Task: estimate the BLYP result for MgGa3 (Pm-3m).
Answer: density of electronic states g(E) within roughly 0.2 eV on either side of the Fermi level 0.404 states/eV per atom, average band velocity magnitude at E_F 11.29 10⁵ m/s, G_VRH 3.75 GPa, Hill Young's modulus E_H 10.83 GPa, C11 42.24 GPa and C12 27.73 GPa

Q: What does PBEsol give for K2CoI4 (P21/m) (+0.8% (001) biaxial strain)?
A: The maximum atom-resolved spin moment is 2.226 μ_B, the strain energy is 0.170 meV per atom and the average in-plane stress (σ_xx + σ_yy)/2 (tensile > 0) is 0.104 GPa.

Task: estimate the SevenNet-l3i5 (machine-learned potential) result for GaAlO3 (Cm).
Answer: V/N 10 Å^3/atom

Q: What does PET-OMat-S (machine-learned potential) give for Mg2Cd4S5Se (P3m1)?
A: The bulk modulus is 52 GPa.

Task: estimate the PBEsol result for Mg3SbBi (P3m1) (-0.8% (0001) biaxial strain).
Answer: V/N 26 Å^3/atom

Task: estimate the r2SCAN result for SrAg2As2 (I4/mmm) (constrained to the SrNi2As2 lattice).
Answer: theoretical bandgap 0.0 eV

Q: What does r2SCAN give for AgCuIn4 (I422) (+1% uniaxial strain along [001])?
A: The density of electronic states g(E) within roughly 0.2 eV on either side of the Fermi level is 0.377 states/eV per atom, the strain energy is 0.299 meV per atom and the uniaxial stress (tension positive) is 0.386 GPa.

Task: estimate the PBEsol result for TaSi (Cmmm).
Answer: lowest optical-branch frequency at the BZ center (negative for an imaginary mode) -92.48 cm⁻¹

Q: What does PBEsol give for BaCaOS (Cmcm)?
A: The theoretical E_g^dir is 2.035 eV.

Task: estimate the PBE result for Nb2W5 (C2/m) (-1% (010) biaxial strain).
Answer: density of electronic states g(E) within roughly 0.2 eV on either side of the Fermi level 0.422 states/eV per atom, strain energy 4.580 meV per atom and average in-plane stress (σ_xx + σ_yy)/2 (tensile > 0) -4.635 GPa

Task: estimate the HSEsol result for Hf3SnO8 (I-42m).
Answer: theoretical E_g^dir 5.235 eV

Task: estimate the PBEsol result for Co2PdNi (R-3m) (-3% (0001) biaxial strain).
Answer: density of electronic states g(E) within roughly 0.2 eV on either side of the Fermi level 1.114 states/eV per atom, degree of spin polarisation around E_F -61.48 %, maximum atom-resolved spin moment 1.718 μ_B, strain energy 34.19 meV per atom and average in-plane stress (σ_xx + σ_yy)/2 (tensile > 0) -16.98 GPa

Q: What does r2SCAN give for Mg10TlPb (C2)?
A: The mean distance between the lead site and the 12 closest atoms is 3.206 Å.

Task: estimate the LDA result for ScTaO4 (scandium tantalate) (Pmn21) (remark: doubtful).
Answer: harmonic mean of the directional hole effective masses 3.944 m_0

Q: What does rigid-ion Morse (force field) give for clinoenstatite-type magnesium metagermanate (external pressure of 3 GPa)?
A: The V/N is 11 Å^3/atom.
In experiments on MgGeO3 (C2/c) at ambient pressure, the volume is 10.88 Å³/atom (293 K, diffraction).

Task: estimate the PBE result for Ga5AlN6 (P31m) (+1% uniaxial strain parallel to [11-20]).
Answer: V/N 12 Å^3/atom

Task: estimate the MACE-MPA-0 (machine-learned potential) result for TiTaO4 (P-421m) (-0.75% (001) biaxial strain).
Answer: V/N 11 Å^3/atom

Task: estimate the PET-OMat-S (machine-learned potential) result for IrNiGe (P63/mmc).
Answer: V/N 14 Å^3/atom

Q: What does r2SCAN+D3(BJ) give for Al2SeS (P-6m2) (ordered, space group P-6m2, 0% unlike pairs)?
A: The V/N is 23 Å^3/atom.

Task: estimate the MACE-MPA-0 (machine-learned potential) result for Nb4VN5 (I4/mmm) (remark: without LO-TO splitting).
Answer: highest-frequency Γ mode without LO–TO splitting 498 cm⁻¹

Task: estimate the SevenNet-0 (machine-learned potential) result for YScAl2N4 (C2).
Answer: highest Gamma-point phonon wavenumber of the calculated cell 701.2 cm⁻¹ and energy relative to the Pmm2 ordering with 46% unlike pairs -1.986 meV per atom

Task: estimate the PBEsol result for TaMo2N3 (P-6m2) (-1% uniaxial strain parallel to [0001]).
Answer: mean lateral strain ε_lat 0.268 %

Q: What does PBEsol give for GaB2N2P (P3m1) (on the lattice of AlB2N2P)?
A: The nearest-neighbor distance averaged over all atoms is 1.732 Å and the mean distance between the gallium site and the 4 closest atoms is 1.882 Å.

Task: estimate the PBEsol result for MgZn3O4 (P3m1) (external pressure of 9 GPa).
Answer: conduction-band effective mass 0.22 m_0